Calculated properties

According to PBEsol+DMFT, a Pt dopant on a Fe site (Pt_Fe) (site 1 of 3) in MnFe₃Co₃ (space group Fmm2) (16.7% Pt) has a largest screened d-shell local moment in the paramagnetic phase of 2.213 Bohr magnetons and a maximum equal-time d-shell moment of 2.746 Bohr magnetons.
According to HSE06, LiAlSe₂ (lithium aluminum selenide) (space group I4̄2d) has a calculated largest gap near EF of 3.968 eV and a calculated E_gap (HOMO-LUMO) of 3.968 eV. When LiAlSe2 (Pna21) is measured, the band gap is 3.6 eV (powder, optical band gap).
At the SevenNet-0 (machine-learned potential) level, FeNi₂Pt₄ (space group Immm) shows a cell volume per atom of 13.8 Å^3/atom.
At the HSE06 level, a Ta₄CoSi(1 0 1) slab (space group P4/mcc) (5.8 Å film) shows a near-Fermi-level density of states (DOS, window half-width ≈ 0.2 eV) of 0.480 states/eV per atom.